First-principles data

rock-salt GeSe (space group Fm-3m) (at 2 GPa) was studied in PBE (remark: doubtful: the gap is so narrow that the bands may be crossed or inverted), where its calculated lowest direct bandgap equals 0.048 eV. Experiment gives GeSe (orthorhombic layered, Pnma) at ambient pressure a smallest direct gap of 1.21 eV (300 K, photoreflectance).
Within PBEsol, MnAs2O6 (space group No. 162) is found to have a maximum spin magnetic moment on a single atom of 4.537 Bohr magnetons.
elpasolite-type Cs2AgInF6 was studied in MACE-MPA-0 (machine-learned potential), where its polycrystalline longitudinal elastic wave velocity vl equals 3.059 km/s, its polycrystalline transverse sound velocity equals 1.325 km/s and its Debye temperature from elastic constants equals 164.6 K.
Within HSE06, magnesium tin nitride (space group No. 160) is found to have a calculated bandgap energy of 0.73 eV. In the lab, MgSnN2 (alloy, Fm-3m) shows a band gap of 2.3 eV.
A sheet of V2MoO8 (+0.5% uniaxial strain along a shortest lattice vector) was studied in r²SCAN, where its lattice parameter along the a axis equals 3.627 Å, its b-axis lattice constant equals 18.47 Å, its mean nearest-neighbour distance equals 1.710 Å, its distance between the outermost atomic planes equals 4.308 Å, its shortest center-to-vertex distance in the O coordination polyhedron equals 1.561 Å and its maximum distance from O to its first-shell neighbors equals 1.969 Å.
rutile stannic oxide was studied in PBEsol, where its cell volume per atom equals 12.3 Å³ per atom. Experiment gives it a volume of 11.92 Å³/atom (diffraction).
Within PBE, molybdenum (space group No. 229) is found to have a bulk modulus B of 261 GPa. Experimentally, Mo (Im-3m) has a bulk modulus of 261.2 GPa.
Ca2CdNiO6 (space group No. 123) was studied in BLYP, where its magnetic moment equals 0.17 μB per atom.
Within PBEsol, Y2Re4SiGeC2 (space group No. 38) ((001)-plane biaxial strain: -0.8%) is found to have a density of electronic states g(E) within roughly 0.2 eV on either side of the Fermi level of 0.468 states/eV per atom, an energy relative to the unstrained structure of 2.182 meV per atom and a direction-averaged in-plane stress σip (positive for tension) of -2.714 GPa.
Within GFN1-xTB (tight binding), h-BN (space group P63/mmc) (started as P63/mmc) is found to have a ΔE relative to Fmm2 of -0.460 meV per atom.
Within HSE06, CaCrF4 (space group No. 140) (FM state) is found to have a maximum spin magnetic moment on a single atom of 3.717 Bohr magnetons.
Within MACE-MPA-0 (machine-learned potential), Fe2PtPd3Ni6 (space group No. 25) is found to have a cell volume per atom of 12.8 Å³ per atom.
fluorite hafnium dioxide was studied in MS2 (remark: doubtful: it includes the strain energy of another functional's geometry), where its formation enthalpy equals -3.46 eV atom⁻¹. Experimentally, HfO2 (phase not stated) has a formation enthalpy of -271 kcal/mol (298 K).
SiGe (space group P-6m2) (+1.6% biaxial strain in the (10-10) plane) was studied in Tersoff (force field), where its cell volume per atom equals 21.8 Å³ per atom.
Ge3Ga2Te6 (space group R3m) was studied in rVV10, where its density of electronic states g(E) within roughly 0.4 eV on either side of the Fermi level equals 0.318 states/eV per atom.
Within PBE, SnGeO4 (space group No. 14) is found to have a cell volume per atom of 11.1 Å³ per atom.
Within PBE, AlInO3 (space group R3c) is found to have a cell volume per atom of 10.6 Å³ per atom.
WC-type VN (space group P-6m2) was studied in TPSS, where its cell volume per atom equals 8.6 Å³ per atom. As measured, VN (Fm-3m) has a volume of 8.77 Å³/atom (diffraction).
Mg3Cd3S5Se (space group No. 156) was studied in SevenNet-l3i5 (machine-learned potential), where its bulk modulus B equals 52 GPa.
TiWAs2 (space group No. 44) was studied in optB88-vdW, where its cell volume per atom equals 16.9 Å³ per atom.
Within r²SCAN, BePb2S2Se (space group No. 156) is found to have a mass per unit volume of 5.774 g/cc, a mean nearest-neighbour distance of 2.488 Å, a lattice parameter along the a axis of 3.775 Å, a unit-cell parameter c of 13.20 Å and a mean Pb-site bond distance (CN = 4) of 2.946 Å.
Within r²SCAN, MgCdHgSe3 (space group P3m1) (+0.8% biaxial strain in the (11-20) plane) is found to have a cell volume per atom of 28.5 Å³ per atom.
Within PBEsol, RuCuAl4 (space group No. 65) is found to have a density of electronic states g(E) within roughly 0.2 eV on either side of the Fermi level of 0.315 states/eV per atom.
Hf4ZrN5 (space group No. 166) was studied in PET-MAD-S 1.6 (machine-learned potential), where its bulk modulus B equals 224 GPa.
A sheet of Bi3Se4 was studied in WC, where its WF equals 4.63 eV.
PdCo2Si6 (space group No. 164) was studied in rev-vdW-DF2, where its cell volume per atom equals 13.8 Å³ per atom.
spinel MnIn2O4 ((001)-plane biaxial strain: +0.75%) was studied in AM05+U, where its magnetic moment equals 0.00 μB per atom.
frankdicksonite (barium fluoride) ((110)-plane biaxial strain: -3%, cell clamped out of plane) was studied in HSE06@PBE, where its calculated lowest direct bandgap equals 8.984 eV. As measured, unstrained BaF2 (fluorite, Fm-3m) has a smallest direct gap of 11.0 eV (single crystal, Γ15-Γ1 interband transition, above exciton peak, reflection spectra).
SiO2 (space group P6222) (+1.6% biaxial strain in the (11-20) plane) was studied in MACE-MPA-0 (machine-learned potential), where its energy relative to the unstrained structure equals 4.836 meV per atom and its direction-averaged in-plane stress σip (positive for tension) equals 3.467 GPa.
MoNiSiGe (space group Pmm2) was studied in PET-OMat-S (machine-learned potential), where its cell volume per atom equals 13.5 Å³ per atom.
GeSi3 (space group No. 156) was studied in r²SCAN, where its formation enthalpy equals 0.02 eV atom⁻¹.
Within mBJ, In3AlN4 (space group No. 6) (uniaxial strain ε = -1% along [100]) is found to have a harmonic mean of the directional hole effective masses of 0.495 mₑ.